DFT results

compound & symmetry & case & theory & remark & result & observed \\
\hline
ordered GaP$_{0.8}$As$_{0.2}$ & #160 & lattice fixed to that of Ga$_{5}$P$_{4}$Sb & HISS & - & computed E$_{g}$ (direct) 2.376 eV & GaP0.8As0.2 (alloy, F-43m): smallest direct gap = 2.44 eV (polycrystal, 1e+17 carriers per cm³, 300 K, electroreflectance) \\
Mn$_{3}$PdC & #221 & - & HISS & not the ground state & min. optical phonon freq. at Γ (imag. as negative) 117.4 cm⁻¹ & - \\
VNbP$_{2}$ & #26 & - & PET-MAD-S 1.6 (machine-learned potential) & - & B$_{0}$ 136 GPa & - \\
ordered Sc$_{0.6}$Ga$_{0.2}$Al$_{0.2}$N & #160 & - & PET-OMat-S (machine-learned potential) & - & B$_{0}$ 146 GPa & - \\
copper zinc silicon selenide & #121 & - & HSE03 & - & computed E$_{g}$ (direct) 1.382 eV & Cu2ZnSiSe4 (wurtz-stannite, Pmn21): smallest direct gap = 2.35 eV (300 K) \\
Mn$_{3}$FeNi$_{2}$ & #123 & under biaxial strain of -3% in the (110) plane & r²SCAN & - & magnetic moment 2.51 μB per atom & - \\
InBN$_{2}$ & #115 & at 1.5 gigapascals & r²SCAN & - & length of lattice vector a 2.926 Å; lattice constant c 4.653 Å; density 6.404 g cm⁻³; avg. NN distance r$_{NN}$ 1.780 Å; shortest B–neighbor distance in the first coordination shell 1.670 Å; maximum distance from B to its first-shell neighbors 1.670 Å & - \\
Cd$_{4}$Zn$_{2}$Se$_{5}$Te & #156 & at 2 gigapascals & Stillinger-Weber (force field) & - & volume per atom 26.0 Å3/atom & - \\
ordered Ba$_{0.8}$Ca$_{0.2}$Se & #166 & - & r²SCAN & - & min. optical phonon freq. at Γ (imag. as negative) 41.06 cm⁻¹; mean high-frequency relative permittivity 4.867; n$_{∞}$ (orientational average) 2.206; n$_{e}$ − n$_{o}$ 0.008 & - \\
ordered Mg$_{0.5}$Cd$_{0.5}$S$_{0.25}$Te$_{0.75}$ & #8 & at 1.5 gigapascals & r²SCAN & without LO-TO splitting & top zone-centre optical mode 308 cm⁻¹ & - \\
Ni2In2SnSb & P-4m2 & on the lattice of Au2In2SnSb & HSE06 & - & electronic density of states near the Fermi level (within about 0.2 eV) 0.422 states/eV per atom & - \\
Au$_{3}$SF$_{2}$ & #71 & - & r2SCAN+D3(BJ) & - & volume per atom 16.6 Å3/atom & - \\
GaSiO$_{3}$ & #162 & - & MACE-MPA-0+D3(BJ) (machine-learned potential) & - & elastic modulus C$_{44}$ 32.38 GPa; ν (Hill average) 0.305; longitudinal acoustic velocity (polycrystalline average) 7.457 km/s; transverse sound velocity v$_{t}$ of the polycrystalline aggregate 3.951 km/s; Debye temperature from elastic constants 581.0 K & - \\
Zr$_{5}$Zn & #123 & - & PET-MAD-S 1.6 (machine-learned potential) & - & elastic modulus C$_{44}$ 54.13 GPa; ν (Hill average) 0.362; longitudinal acoustic velocity (polycrystalline average) 4.137 km/s; transverse sound velocity v$_{t}$ of the polycrystalline aggregate 1.924 km/s; Debye temperature from elastic constants 230.6 K & - \\
LaPtBi$_{2}$ & #129 & - & HSE06 & - & volume per atom 27.4 Å3/atom & - \\
BeHg$_{4}$Se$_{5}$ & #82 & +2% (001) biaxial strain, out-of-plane dimension fixed & r²SCAN & - & strain energy per atom 7.222 meV per atom; avg. in-plane stress (+ = tension) 2.094 GPa & - \\
Ba$_{2}$CdSe$_{2}$F$_{2}$ & #115 & - & PET-MAD-S 1.6 (machine-learned potential) & - & B$_{0}$ 46 GPa & - \\
CsAlTe$_{2}$ & #5 & - & r²SCAN & doubtful & transverse sound velocity v$_{t}$ of the polycrystalline aggregate 0.936 km/s; Debye temperature from elastic constants 86.42 K & - \\
alpha-boron & #166 & +2.25% uniaxial deformation along [11-20], cell otherwise fixed & HSE06 & - & computed E$_{gap}$ 2.25 eV & unstrained B (phase not stated): band gap = 1.6 eV (298 K, indirect) \\
Ti3SO5 & P31m & - & HSE06+D3 & - & computed E$_{g}$ (direct) 3.530 eV & - \\
AgAuCuPSe$_{4}$ & #82 & - & HSE06 & - & volume per atom 23.4 Å3/atom & - \\
V$_{4}$WCr & #123 & - & HSE06 & - & electronic density of states near the Fermi level (within about 0.4 eV) 0.957 states/eV per atom & - \\
sodium & #229 & - & r²SCAN & - & electronic density of states near the Fermi level (within about 0.2 eV) 0.442 states/eV per atom; mean Fermi speed 11.21 10⁵ m/s; orientationally averaged unscreened plasma frequency 6.122 eV; ρ × λ (directional average) 14.26 10⁻¹⁶ Ω m² & plasma energy = 5.7 eV (by fitting optical data) \\
Ge2Se3 & R-3 & - & r2SCAN+rVV10 & - & formation energy from the elements -0.07 eV/atom & - \\